compound & symmetry & case & method & lattice constant a [Å] & lattice constant b [Å] & lattice constant c [Å] & measured \\
\hline
NbIrSi & Pnma, #62 & lattice constants ordered as b < a < c & r2SCAN & 6.436 & 3.789 & 7.283 & a = 6.413, b = 3.795, c = 7.277 Å (diffraction, on the paper's own axes) \\